Simulation summary

ordered Ba$_{0.25}$Ca$_{0.75}$Se [P4/mmm, tetragonal]
functional: DFT (LDA)
calculated E$_{gap}$: 1.6 eV

LiTiRhSi [F-43m]
functional: DFT-PBEsol
modulus of rigidity (Hill average): 91.54 GPa
Young's modulus (Voigt–Reuss–Hill average): 232.1 GPa
elastic tensor component C$_{11}$: 237.5 GPa
elastic tensor component C$_{12}$: 131.1 GPa
elastic tensor component C$_{44}$: 131.7 GPa

Mg2Cd3S4Te [R3m]
functional: DFT-r2SCAN
harmonic mean of the directional hole effective masses: 0.490 m₀

ordered In$_{0.25}$Ga$_{0.75}$N [R3m, rhombohedral]
functional: DFT-r2SCAN
cell parameter a: 3.263 Å
cell parameter along the c axis: 32.24 Å
density ρ: 6.367 g/cm^3
average nearest-neighbor distance ⟨d$_{NN}$⟩: 1.960 Å

Au$_{2}$Rb$_{2}$SeS [Amm2, orthorhombic]
functional: r2SCANh+SOC
calculated E$_{gap}$: 2.6 eV

Cs2ScLuS4 [P-3m1]
functional: r2SCAN+D3(BJ)-ATM
static k value: 13

BiLaO$_{3}$ [R$\bar{3}$, rhombohedral], at 2 gigapascals
functional: PET-MAD-S 1.6 (machine-learned potential)
V/N: 16 Å³/atom

Nb4Au [I4/m]
functional: PET-OMAD-S (machine-learned potential)
elastic tensor component C$_{44}$: 54.53 GPa
Voigt-Reuss-Hill Poisson ratio ν$_{VRH}$: 0.368
polycrystalline P-wave velocity: 4.606 km s⁻¹
polycrystalline transverse sound velocity: 2.106 km s⁻¹
Θ$_{D}$ (elastic): 272.9 K

WZr$_{2}$N$_{3}$ [P$\bar{3}$m1, trigonal]
functional: DFT-r2SCAN
ρλ product along [001]: 8.537 10⁻¹⁶ Ω m²

PbLu$_{2}$I$_{2}$ [R$\bar{3}$m, rhombohedral], (0001) biaxial strain, ε = -0.75%
functional: rVV10
V/N: 34 Å³/atom

PtBr$_{2}$ClI [C2/m, monoclinic]
functional: PET-OMAD-S+D3(BJ) (machine-learned potential)
modulus of rigidity (Hill average): 18.38 GPa
Young's modulus (Voigt–Reuss–Hill average): 46.89 GPa
maximum phonon frequency at Γ (simulation cell): 285.4 1/cm
energy of mixing ΔE$_{mix}$ (reference states: PtCl$_{3}$I and PtBr$_{3}$I, both in space group C2/m): 9.672 meV atom⁻¹
Voigt-Reuss-Hill Poisson ratio ν$_{VRH}$: 0.276

Pd4Ni [I4/mmm], -1% uniaxial strain along [110]
functional: DFT-HSE06
net magnetic moment μ: 0.5 Bohr magnetons per atom

Bi2Sn3P6 [R3m]
functional: DFT-HSE06
electronic density of states near the Fermi level (within about 0.4 eV): 0.206 states/eV per atom

WY$_{6}$O$_{12}$ [R$\bar{3}$, rhombohedral]
functional: vdW-DF2
V/N: 14 Å³/atom
experimental value: volume = 13.48 Å³/atom (diffraction)

HfPd2 [I4/mmm]
functional: DFT (LDA)
electronic density of states near the Fermi level (within about 0.2 eV): 0.621 states/eV per atom
average Fermi velocity: 4.100 10⁵ m/s

CuMoHf$_{2}$ [P4/mmm, tetragonal]
functional: DFT-r2SCAN
heat of formation: -0.1 eV/atom

AlGa2Ge [P4/mmm]
functional: DFT-r2SCAN
heat of formation: 0.2 eV/atom

Sc$_{3}$As$_{2}$S [Immm, orthorhombic], at 5 gigapascals
functional: PET-MAD-S 1.6 (machine-learned potential)
remark: without LO-TO splitting
highest phonon wavenumber at q = 0 (without LO–TO splitting): 292 1/cm

Si$_{5}$C [Imm2, orthorhombic]
functional: DFT (LDA)
V/N: 16 Å³/atom

SnRh$_{2}$Cr [I4/mmm, tetragonal], ε_[110] = +1%, uniaxial
functional: DFT-PBEsol
V/N: 15 Å³/atom

TiWCAs [P63mc]
functional: DFT-PBEsol
electronic density of states near the Fermi level (within about 0.2 eV): 0.439 states/eV per atom
modulus of rigidity (Hill average): 124.1 GPa
Young's modulus (Voigt–Reuss–Hill average): 312.4 GPa
elastic tensor component C$_{11}$: 347.7 GPa
elastic tensor component C$_{12}$: 110.7 GPa
elastic tensor component C$_{13}$: 175.6 GPa

Cr$_{2}$FeS$_{4}$ [C2/m, monoclinic], at 12 gigapascals
functional: HSE03
V/N: 12 Å³/atom
experimental value: Cr2FeS4 (Fd-3m) at ambient pressure: volume = 17.85 Å³/atom (diffraction)

Ga$_{4}$AsPSb$_{2}$ [I$\bar{4}$, tetragonal], ε_[100] = +1%, uniaxial
functional: DFT-r2SCAN
elastic strain energy: 0.619 meV atom⁻¹
axial stress under uniaxial loading (tensile positive): 0.803 GPa

SrB$_{2}$C$_{2}$ [I4/mcm, tetragonal]
functional: DFT-PBEsol
heat of formation: -0.3 eV/atom

Ti4ZrCu [P4/mmm]
functional: DFT-r2SCAN
ρλ product along [001]: 18.83 10⁻¹⁶ Ω m²

LuNaAs$_{2}$O$_{6}$ [R3, rhombohedral]
functional: DFT-r2SCAN
density ρ: 5.488 g/cm^3
average nearest-neighbor distance ⟨d$_{NN}$⟩: 1.863 Å
cell parameter a: 5.333 Å
cell parameter along the c axis: 16.36 Å
mean distance between the arsenic site and the 6 closest atoms: 2.208 Å

Sn$_{2}$CdBeSbAs$_{3}$ [Cm, monoclinic]
functional: DFT-r2SCAN
calculated E$_{gap}$: 0.0 eV

SnSH$_{2}$ [Cm, monoclinic]
functional: rVV10
density ρ: 2.952 g/cm^3
average nearest-neighbor distance ⟨d$_{NN}$⟩: 1.695 Å
cell parameter a: 6.599 Å
b: 3.794 Å
lattice angle β of the conventional cell: 108.8 degrees
mean distance between the tin site and the 3 closest atoms: 2.640 Å

Co$_{3}$Si$_{2}$ [R$\bar{3}$m, rhombohedral]
functional: DFT-HSE06
remark: doubtful
V/N: 13 Å³/atom

AgCsH$_{2}$I$_{4}$ [I422, tetragonal], at the lattice parameters of CsKH$_{2}$I$_{4}$
functional: TPSSh
calculated E$_{gap}$: 1.7 eV

Ti3Pd3GeSi2 [P-62m]
functional: DFT-r2SCAN
V/N: 15 Å³/atom

ordered Ga$_{0.8}$Al$_{0.2}$As [R3m, rhombohedral]
functional: r2SCAN+rVV10
remark: doubtful: it includes the strain energy of another functional's geometry
heat of formation: -0.5 eV/atom